Calculated properties

LiGe6(BF4)N6F6 (P2_1) | DD-RSH-CAM with spin-orbit coupling | computed bandgap energy 6.99 eV
Bi2O3 (I2_13) | HSE | computed bandgap energy 3.25 eV [experiment: Bi2O3 (cubic): band gap = 2.9 eV (300 K, approximate)]
ordered CaTe0.5Se0.5 (R-3m) | HSE | computed bandgap energy 2.30 eV
K2Ca7 (P-3m1) | HSE | computed bandgap energy 0.00 eV
SbSiSe (Pnna) | r2SCAN+rVV10 | computed bandgap energy 1.94 eV
Ba4Mg3AsO (I4/mcm) | r2SCAN+rVV10 | computed bandgap energy 0.00 eV
BiAlO3 (Pnma) | HSE | computed bandgap energy 3.52 eV
SrAlGeH (P3m1) | HSE | computed bandgap energy 1.22 eV
Zn3WO6 (Pa-3) | HSE | computed bandgap energy 4.19 eV
Ba2Y2Si2O9 (P2_1/c) | r2SCAN0 | computed bandgap energy 7.29 eV
Ag5AlTe4 (P-42m) | HSE | computed bandgap energy 0.00 eV
Ca3AsTe (I4/mmm) | r²SCAN | computed bandgap energy 0.00 eV
RhNbO4 (I4_1md) | HSE | computed bandgap energy 2.52 eV
NaSrMoReO8 (I-4) | HSE | computed bandgap energy 4.75 eV
MgBe2Te2Se (P3m1) | HSE | computed bandgap energy 2.76 eV
Ba2InAs2F (P2_12_12_1) | r2SCAN+rVV10 | computed bandgap energy 1.51 eV
TiTa2O7 (Ima2) | r²SCAN | computed bandgap energy 3.01 eV
K2Sn3O7 (P-1) | G0W0 with spin-orbit coupling | computed bandgap energy 4.87 eV
SiC (Pbca) | HSE | computed bandgap energy 3.28 eV [experiment: SiC (phase not stated): band gap = 2.3 eV (298 K, one of two polymorphs)]
Ti5Fe2Ru8Sn2Si3 (I4/mmm) | HSE | computed bandgap energy 0.00 eV
Gd2S3-type Y2O3 (Pnma) | G0W0 with spin-orbit coupling | computed bandgap energy 4.82 eV [experiment: Y2O3 (cubic, Ia-3): band gap = 5.6 eV]
LaAu3O6 (C2/c) | HSE | computed bandgap energy 2.88 eV
Pb2PtHfSn2O12 (P2/c) | HSEsol | computed bandgap energy 1.79 eV
Ba16O15(O2) (I4/mmm) | HSE | computed bandgap energy 3.31 eV
B5C2N5 (Cc) | HSE | computed bandgap energy 1.85 eV
CaN7 (C2/m) | HSE | computed bandgap energy 0.00 eV
LiAcMo6Se6S2 (P-1) | HSE | computed bandgap energy 1.56 eV
ordered Ca2Sn0.5Ge0.5 (P2_1/m) | r²SCAN | computed bandgap energy 0.50 eV
Sb3O4F7 (P2_1/m) | HSE | computed bandgap energy 3.40 eV
Rb2MgS3 (P-1) | HSE | computed bandgap energy 3.33 eV
PbS (Pnma) | HSE | computed bandgap energy 1.69 eV [experiment: PbS (phase not stated): band gap = 0.41 eV (bulk value)]
orthorhombic antiperovskite Sr3SiO | HSE | computed bandgap energy 0.76 eV [experiment: band gap = 0.84 eV (powder, diffuse reflectance)]